Computed values

c-BN, at 5 GPa
functional: PBEsol
lattice parameter a: 3.593 angstrom
ρ_calc: 3.555 g/cm^3
average distance from each atom to its closest neighbor: 1.556 angstrom
minimum distance from B to its nearest neighbors: 1.556 angstrom
longest B bond length in the first coordination shell: 1.556 angstrom
ΔV/V0: -1.255 %
experiment: BN (cubic (c-BN), F-43m) at ambient pressure: density = 3.49 g/cm³; BN (cubic, F-43m) at ambient pressure: a = 3.616 Å (300 K)

rock salt ScAs
functional: PBEsol
lattice parameter a: 5.410 angstrom
ρ_calc: 5.029 g/cm^3
average distance from each atom to its closest neighbor: 2.705 angstrom
experiment: a = 5.49 Å (rock-salt)

layered RhLiO2 (No. 166), -1% (0001) biaxial strain
functional: PBEsol
lattice parameter a: 3.020 angstrom
unit cell dimension c: 14.05 angstrom
ρ_calc: 6.371 g/cm^3
average distance from each atom to its closest neighbor: 2.075 angstrom
minimum distance from O to its nearest neighbors: 2.049 angstrom
longest O bond length in the first coordination shell: 2.154 angstrom
experiment: unstrained RhLiO2 (R-3m): a = 3.018, c = 14.2 Å (powder)

beta1-AlCu3
functional: r²SCAN
lattice parameter a: 5.782 angstrom
ρ_calc: 7.477 g/cm^3
average distance from each atom to its closest neighbor: 2.504 angstrom
experiment: a = 5.84 Å (β1, BiF3 type, listed for 300-600 C)

zinc blende CdSe, at 1.5 GPa
functional: PBEsol
lattice parameter a: 6.036 angstrom
ρ_calc: 5.780 g/cm^3
average distance from each atom to its closest neighbor: 2.614 angstrom
minimum distance from Se to its nearest neighbors: 2.614 angstrom
longest Se bond length in the first coordination shell: 2.614 angstrom
ΔV/V0: -2.635 %
experiment: CdSe (cubic, F-43m) at ambient pressure: a = 6.052 Å; CdSe (zinc blende, F-43m) at ambient pressure: density = 5.66 g/cm³

GaIn2ScN4 (No. 166)
functional: PBEsol
lattice parameter a: 3.198 angstrom
unit cell dimension c: 31.05 angstrom
ρ_calc: 7.255 g/cm^3
average distance from each atom to its closest neighbor: 2.228 angstrom

GaBaSiH (No. 8)
functional: PBEsol
lattice parameter a: 7.356 angstrom
unit-cell edge length b: 4.250 angstrom
unit cell dimension c: 5.090 angstrom
ρ_calc: 4.929 g/cm^3

HP3-SiS2, -4.5% (001) biaxial strain
functional: PBEsol
lattice parameter a: 5.252 angstrom
unit cell dimension c: 9.050 angstrom
ρ_calc: 2.454 g/cm^3
average distance from each atom to its closest neighbor: 2.139 angstrom
minimum distance from Si to its nearest neighbors: 2.139 angstrom
longest Si bond length in the first coordination shell: 2.139 angstrom
experiment: unstrained SiS2 (I-42d): a = 5.42, c = 8.718 Å (diffraction); unstrained SiS2 (Ibam): density = 2020 kg/m³ (298 K)

PdRb2C2 (No. 164)
functional: PBEsol
lattice parameter a: 5.338 angstrom
unit cell dimension c: 5.235 angstrom
ρ_calc: 3.874 g/cm^3
average distance from each atom to its closest neighbor: 2.155 angstrom
Rb–neighbour distance averaged over the 12 closest atoms: 3.489 angstrom
experiment: a = 5.357, c = 5.289 Å (298 K, neutron powder diffraction)

ferroelectric NbLiO3 (No. 161), at 8 GPa
functional: PBEsol
lattice parameter a: 5.023 angstrom
unit cell dimension c: 13.59 angstrom
ρ_calc: 4.962 g/cm^3
average distance from each atom to its closest neighbor: 1.895 angstrom
minimum distance from Li to its nearest neighbors: 1.968 angstrom
longest Li bond length in the first coordination shell: 2.180 angstrom
experiment: NbLiO3 (hexagonal, R3c) at ambient pressure: a = 5.15, c = 13.86 Å (single crystal); NbLiO3 (ilmenite, R3c) at ambient pressure: density = 4.628 g/cm³ (single crystal)

GaAlO3 (R3m), +1.5% biaxial strain in the (0001) plane
functional: rev-vdW-DF2
lattice parameter a: 3.074 angstrom
ρ_calc: 4.808 g/cm^3
average distance from each atom to its closest neighbor: 1.881 angstrom
minimum distance from Al to its nearest neighbors: 1.944 angstrom

cubic antiperovskite Sr3NSb, +0.8% (111) biaxial strain
functional: PBEsol
lattice parameter a: 5.151 angstrom
ρ_calc: 4.843 g/cm^3
average distance from each atom to its closest neighbor: 2.786 angstrom
minimum distance from N to its nearest neighbors: 2.576 angstrom
longest N bond length in the first coordination shell: 2.576 angstrom
out-of-plane strain ε⊥ for the (111) orientation: -0.374 %
experiment: unstrained Sr3NSb (cubic antiperovskite, Pm-3m): a = 5.173 Å